DFT results

Task: estimate the WC result for FeCo2Pd3 (Cm).
Answer: density of states N(E) averaged over approximately E_F ± 0.4 eV 0.939 states/eV per atom, DOS spin polarization near E_F -68.50 % and largest on-site spin moment 2.904 μB

Q: What does DFT-PBE give for a phosphorus substitutional on nitrogen (PN) in wurtzite gallium(III) nitride (substitution level 1/18)?
A: The calculated max. energy gap near E_F is 1.327 eV and the calculated energy of the lowest unoccupied state relative to the highest occupied state is 1.327 eV.
Measurements on undoped GaN (wurtzite, P63mc) find a band gap of 3.4 eV (at Γ).

Q: What does PBE+D3(BJ) give for the (0001) surface plane of stannic oxide (P3121) (film thickness 8.3 Å)?
A: The E_vac − E_VBM is 7.2 eV.
Measurements on SnO2 (P42/mnm) find an ionisation energy of 7.9 eV.

Task: estimate the rVV10 result for the (111) surface plane of α-tungsten (film thickness 22.8 Å).
Answer: WF 4.5 eV
Measurements on the (111) surface of W (Im-3m) find a work function of 4.47 eV ((111) face).

Task: estimate the DFT-PBE result for a neutral gallium antisite on the antimony site (GaSb) in CuAu-I-type Ga2SbAs (32-site supercell, all Δμ = 0 relative to the elemental phases).
Answer: formation energy E_f 1.2 eV

Task: estimate the DFT-PBE result for the (100) surface plane of Ga5P2As3 (Imm2) (film thickness 5.9 Å).
Answer: calculated min. direct gap 0.543 eV
In experiments on bulk GaAs0.6P0.4 (alloy, F-43m), the band gap is 1.91 eV (300 K).

Q: What does r2SCAN+rVV10 give for a neutral lithium antisite on the sulfur site (LiS) (site 3 of 3) in LiTi3S6 (P-3m1) (40-atom supercell)?
A: The density of states N(E) averaged over approximately E_F ± 0.4 eV is 0.417 states/eV per atom.

Q: What does DFT-r2SCAN give for a neutral W vacancy in WMo2C3 (P-6m2) (24-atom cell)?
A: The density of states N(E) averaged over approximately E_F ± 0.4 eV is 0.274 states/eV per atom.

Task: estimate the HSE06@PBE result for C substituting for N (site 1 of 2) in beta-Si3N4 (P63/m) (1 in 16).
Answer: calculated max. energy gap near E_F 2.495 eV, calculated energy of the lowest unoccupied state relative to the highest occupied state 1.674 eV, total spin magnetic moment of the cell 1 μB and largest on-site spin moment 0.227 μB
Measurements on undoped Si3N4 (amorphous) find a band gap of 5.0 eV (298 K).

Task: estimate the DFT-PBE result for a lead substitutional on titanium (PbTi) in TiSi2TaC4 (P3m1) (substitution level 1/4).
Answer: substitution energy E_sub 4.4 eV

Q: What does DFT-r2SCAN give for a nitrogen substitutional on carbon (NC) (site 3 of 3) in Zr3Ta2C5 (R-3m) (doped with 20% nitrogen)?
A: The lattice parameter a is 3.236 angstrom, the lattice constant c is 39.73 angstrom, the mean distance between the dopant and its 6 nearest neighbours is 2.322 angstrom and the change in average atomic volume is -1.486 %.

Q: What does DFT-PBEsol give for the (001) surface plane of rock-salt hafnium mononitride (Fm-3m) (film thickness 6.7 Å)?
A: The E_surf is 1.7 J m-2.

Task: estimate the DFT-PBEsol result for the (11-20) surface plane of silver indium telluride (R-3m) (film thickness 4.2 Å).
Answer: CBM depth below vacuum 3.6 eV

Q: What does SevenNet-l3i5 (machine-learned potential) give for Cd3HgTe2S2 (Cm)?
A: The compression modulus is 40 GPa.

Q: What does DFT-PBE give for the (001) surface plane of TiGeSi (C2/c) (film thickness 8.6 Å)?
A: The calculated bandgap is 0.0 eV.

Task: estimate the AM05 result for Ni3SnPbS2 (R-3m).
Answer: calculated bandgap 0.0 eV

Task: estimate the HSE06@PBE result for a two-dimensional (2D) nanosheet of WMoS2Te2 (Cm) (1-layer-thick film).
Answer: calculated bandgap 1.7 eV

Task: estimate the DFT-PBE result for a neutral oxygen vacancy defect (VO) (site 4 of 4) in MgZn3O4 (Pm) (32-atom supercell).
Answer: calculated max. energy gap near E_F 2.250 eV and calculated energy of the lowest unoccupied state relative to the highest occupied state 2.250 eV
In experiments on Mg0.25Zn0.75O (alloy, wurtzite, P63mc), the band gap is 3.8 eV (film, 300 K, optical absorption).

Task: estimate the DFT-PBEsol result for the (111) surface plane of thallium metal (Im-3m) (film thickness 9.2 Å).
Answer: WF 3.4 eV
When Tl (β, Im-3m) is measured, the work function is 3.78 eV (polycrystal, 533 K, photoemission).

Q: What does MACE-MPA-0+D3(BJ) (machine-learned potential) give for a two-dimensional (2D) nanosheet of cadmium(II) chloride (R-3m) (number of layers: 3)?
A: The cleavage energy E_cl is 0.2 J m-2.

Q: What does r2SCAN+D3(BJ) give for a sheet of Sb2Se2Te (R3m) (3 layers)?
A: The mean nearest-neighbour distance is 2.904 angstrom, the thickness t measured between outermost atomic centres is 26.76 angstrom and the average spacing between adjacent layers is 9.911 angstrom.

Task: estimate the DFT-PBEsol result for a neutral O interstitial in Mo (Im-3m) (54-atom cell, from the pure elements) (remark: doubtful).
Answer: formation energy E_f -0.1 eV

Q: What does revPBE+D3(BJ) give for the (001) surface plane of CrB-type calcium monosilicide (Cmcm) (film thickness 5.8 Å) (remark: doubtful: it includes the strain energy of another functional's geometry)?
A: The E_surf is 1.3 J m-2.

Q: What does DFT-PBEsol give for the (001) surface plane of strontianite (strontium carbonate) (Pnma) (film thickness 16.8 Å) (remark: doubtful)?
A: The calculated bandgap is 3.8 eV.